Simulation summary

Task: estimate the PBE result for hexagonal ZnS.
Answer: incompressibility 69 GPa
Measurements on it find a bulk modulus of 76 GPa (single crystal).

Task: estimate the MACE-MPA-0 (machine-learned potential) result for tetragonal Mn-Fe-Pt compound MnFe2Pt9 (P4/mmm).
Answer: incompressibility 240 GPa

Q: What does MACE-MPA-0 (machine-learned potential) give for HfMoCN (R3m)?
A: The incompressibility is 242 GPa.

Q: What does MACE-MPA-0+D3(BJ) (machine-learned potential) give for MgCdZnS3 (P3m1)?
A: The incompressibility is 63 GPa.

Q: What does GFN1-xTB (tight binding) give for cubic Si3N4?
A: The incompressibility is 245 GPa.
When Si3N4 (Fd-3m) is measured, the bulk modulus is 317 GPa (room-temperature compression curve).

Q: What does PET-OMAD-S+D3(BJ) (machine-learned potential) give for triclinic Al2In2SbPAs2 (P1) (P1 order with 67% unlike pairs)?
A: The incompressibility is 62 GPa.

Q: What does PBEsol give for cubic Na3AsS4 (I-43m)?
A: The incompressibility is 27 GPa.

Task: estimate the PET-MAD-S 1.6+D3(BJ) (machine-learned potential) result for trigonal TiHf3S4Se4 (P3m1).
Answer: incompressibility 29 GPa

Q: What does MACE-MPA-0+D3(BJ) (machine-learned potential) give for monoclinic MoW3Se5Te3 (Pm)?
A: The incompressibility is 64 GPa.

Q: What does PET-OMat-S (machine-learned potential) give for monoclinic zirconium tantalum tungsten carbide ZrTa2W3C6 (Cm)?
A: The incompressibility is 307 GPa.

Q: What does PET-OMAD-S (machine-learned potential) give for cubic CSi5N8 (F-43m)?
A: The incompressibility is 313 GPa.

Q: What does PBE+D3(BJ) give for hexagonal MoWP2Cl2 (P-6m2)?
A: The incompressibility is 68 GPa.